Computed values

Compound, Symmetry, System, experimental value, Theory, Remark, Result
Ag2MgSiS4, I-42m, -, -, r2SCAN+rVV10, -, volumetric mass density 3.85 g/cm^3; energy above the convex hull of competing phases 42 meV per atom; cohesive energy per atom 3.91 eV atom⁻¹
CaTh4Bi5, Immm, -, -, r2SCAN, -, average volume per atom 34.3 Å^3/atom
CuAl3Sb2Te2, P-4m2, -, -, "PBEsol, with the gap widened to HSE06's", -, electronic part of the relative permittivity after widening the bandgap to that of HSE06 9.1; static dielectric constant with the band gap corrected to the HSE06 value 10.6
alpha-Ta5Si3, I4/mcm, -, density = 12.66 g/cm³ (tetragonal), r2SCAN, -, volumetric mass density 13.00 g/cm^3; energy above the convex hull of competing phases -61 meV per atom; cohesive energy per atom 7.39 eV atom⁻¹; density of states at the Fermi level 0.33 per eV per atom
TaGa, Cmcm, -, -, r2SCAN, -, bulk modulus K 184 GPa
SrGe(PO4)2, C2/m, -, -, r2SCAN, -, electron effective mass 0.66 m₀
RbDyO2, R-3m, -, -, AMSET (on r2SCAN's bands), -, μ_e in the photodiode 32.5 cm2/V·s; photodiode hole mobility μ_h 4.3 cm2/V·s
Zr5N2, C2/m, -, -, r2SCAN, -, "ρ_ph(300 K) along the best-conducting direction (r2SCAN) 138.24 uOhm cm; maximum-to-minimum directional resistivity ratio from the r²SCAN functional 2.03; phonon contribution to the resistivity at 77 K (Ziman formula, r2SCAN meta-GGA) 23.26 uOhm cm; r2SCAN phonon-limited TCR at 300 K 0.387 % per K; Drude relaxation time at 300 K (r2SCAN) 7.4 fs; Drude plasma frequency calculated with r2SCAN 1.92 eV"
CsPbI3, Pnma, -, -, "a photodiode's simulation (drift-diffusion, with HSE06's gap and AMSET on r2SCAN's bands)", -, PD bandwidth 0.50 GHz; product of 3 dB bandwidth and QE 0.50 GHz; photocurrent density at saturation 38.4 A/cm²; QE at 355 nm 100 %
Co3Ir, Pm-3m, -, -, r2SCAN+DMFT at 600 K with a fixed double counting, -, change in resistivity ρ on lowering the assumed scattering rate from Γ to Γ/10 61 %
NaCuO, I4/mmm, -, -, r2SCAN+U+rVV10, -, volumetric mass density 3.86 g/cm^3; energy above the convex hull of competing phases -45 meV per atom
SnP, I4mm, -, SnP (Fm-3m): superconducting temperature = 2.8 K, "Eliashberg theory (on r2SCAN's linear response, with PBEsol's spin-orbit correction)", -, "Sommerfeld constant from r2SCAN with any spin-orbit coupling correction included 1.58 mJ/(mol K²); anisotropic Eliashberg Tc with the r2SCAN functional (incl. SOC correction, if any) 0.2 K; electron-phonon interaction constant λ 0.37; isotropic Eliashberg T_c 0.2 K; London magnetic penetration depth of the defect-free crystal (r2SCAN plus any SOC correction) 31 nm; coherence length ξ of the defect-free superconductor from r2SCAN, with any correction for spin-orbit interaction 8708 nm"
Y2HfO5, Pnma, -, -, r2SCAN, -, volumetric mass density 6.61 g/cm^3; energy above the convex hull of competing phases 33 meV per atom; cohesive energy per atom 7.44 eV atom⁻¹
PaZr, P4/mmm, -, -, r2SCAN, -, total magnetic moment per atom 0.00 Bohr magnetons per atom
CuMg4O2(AsO4)2, P-1, -, -, r2SCAN+U, without scattering by spins, "κ_L along a at 300 K (BTE, r2SCAN+U) 7.22 W/(m K); b-axis κ_L at 300 K from the phonon BTE with r2SCAN+U 7.52 W/(m K); κ_L along c at 300 K (r2SCAN+U, phonon BTE) 6.57 W/(m K); largest principal value of the r2SCAN+U BTE lattice thermal conductivity tensor at 300 K 8.69 W/(m K); average lattice thermal conductivity of the isotopically pure crystal at 300 K (BTE, r2SCAN+U) 6.94 W/(m K)"
hexagonal Y2O2S, P-3m1, (0001) surface, -, r2SCAN+rVV10, -, E_surf 1.23 J/m2
Mg2Al2Te2Se3, P-3m1, -, -, "a thermal average over PBEsol's bands (fitted to HSE06's, with spin-orbit coupling)", -, valence-band conductivity effective mass based on HSE06 bands 0.997 m₀
tetragonal Sr2NiMoO6, -, -, -, "r2SCAN+U with the gap of HSE06, with independent particles", -, film k at 248 nm 1.60; film refractive index at 248 nm 2.75
Sc3Te2S2, C2/m, -, -, r2SCAN+rVV10, -, shear modulus 38 GPa; modulus of elasticity in tension 95 GPa
SrBi4Ti4O15, Cmcm, -, -, "r2SCAN with the gap of HSE06, with independent particles", -, film k at 532 nm 0.00; film refractive index at 532 nm 2.50
CuCdAlS3, Cm, -, -, r2SCAN, -, "κ_L along the highest-κ direction at 300 K (r2SCAN, BTE) 6.93 W/(m K)"
MgAlON, Pca21, -, -, HSE06, -, calculated minimum direct energy gap 4.34 eV; volumetric mass density 3.04 g/cm^3; energy above the convex hull of competing phases 77 meV per atom
Ag2CdSiTe4, I-42m, -, -, r2SCAN, -, volumetric mass density 5.70 g/cm^3; energy above the convex hull of competing phases 5 meV per atom; cohesive energy per atom 2.79 eV atom⁻¹
CuBeGaSe3, I-42d, temperature: 300, -, r2SCAN, -, lattice thermal conductivity along [001] at 300 K obtained by solving the BTE with r2SCAN force constants 7.31 W/(m K)